DFT results

formula & space group & experiment & functional & cell volume per atom [A^3/atom] \\
\hline
PtSe2 (platinum diselenide) & No. 166 & PtSe2 (P-3m1): volume 20.18 Å³/atom (diffraction) & r²SCAN+rVV10 & 23 \\
O5 Sb2 Sn2 & No. 14 & - & r2SCAN meta-GGA & 15 \\
Cr3 La1 & No. 11 & - & r2SCAN meta-GGA & 20 \\
Cu2 Ni2 Pd1 & No. 139 & - & r2SCAN meta-GGA & 12 \\
PtGe2 (platinum digermanide) & No. 58 & volume 17.39 Å³/atom (diffraction) & r2SCAN meta-GGA & 18 \\
Al4 Co2 Ir1 & No. 139 & - & r2SCAN meta-GGA & 14 \\
Co1 Mn1 O2 & No. 31 & - & r2SCAN meta-GGA & 13 \\
Pd2 S1 & No. 51 & - & r²SCAN+rVV10 & 16 \\
Co2 Mg1 O3 & No. 71 & - & r²SCAN+U & 10 \\
Ir2 O6 W1 & No. 13 & - & B3LYP & 11 \\
B8 Co2 Li1 Nb1 & No. 38 & - & r2SCAN meta-GGA & 8 \\
Pd3InAs3 & Pmn21 & - & r²SCAN+rVV10 & 18 \\
Zr3BN5 & P2/m & - & r2SCAN meta-GGA & 12 \\
Al2 O6 W1 & No. 136 & - & r2SCAN meta-GGA & 10 \\
Cr1 Hf1 N1 Se2 & No. 11 & - & r²SCAN+rVV10 & 17 \\
As2 Hg1 & No. 92 & - & HSE06 hybrid DFT & 27 \\
BeNiHfS4 & Pnma & - & r²SCAN+rVV10 & 18 \\
Mo1 N4 W1 & No. 44 & - & r2SCAN meta-GGA & 9 \\
Nb1 V5 Zn2 & No. 115 & - & r2SCAN meta-GGA & 14 \\
Cr2RuS5 & P63/mmc & - & r²SCAN+rVV10 & 18 \\
S7 W3 & No. 3 & - & r²SCAN+rVV10 & 20 \\
Al1 B4 Mn1 & No. 119 & - & r2SCAN meta-GGA & 8 \\
Mn1 O2 Sr1 & No. 186 & - & r2SCAN meta-GGA & 15 \\
CsSrI3 & Pnma & - & r2SCAN meta-GGA & 50 \\
Ag1 Bi3 & No. 11 & - & r²SCAN+rVV10 & 31 \\
Cu3 Sn1 & No. 51 & Cu3 Sn1 (Cmcm): volume 14.29 Å³/atom (293 K, diffraction) & DFT (PBEsol) & 14 \\
Al5 Be4 Ni3 O16 & No. 1 & - & HSE06 hybrid DFT & 8 \\
Mg2 N3 Ta1 & No. 12 & - & B3LYP & 11 \\
O1 Zr3 & No. 191 & O1 Zr3 (R-3c): volume 17.83 Å³/atom (diffraction) & DFT (PBEsol) & 18 \\
Co3 Ni1 & No. 221 & - & r2SCAN meta-GGA & 11 \\
Fe2TiO5 (ferric titanate) & No. 9 & Fe2TiO5 (C2/c): volume 10.43 Å³/atom (diffraction) & HSE06 hybrid DFT & 10 \\
Ni2MnGeO6 & P-1 & - & r²SCAN+U & 10 \\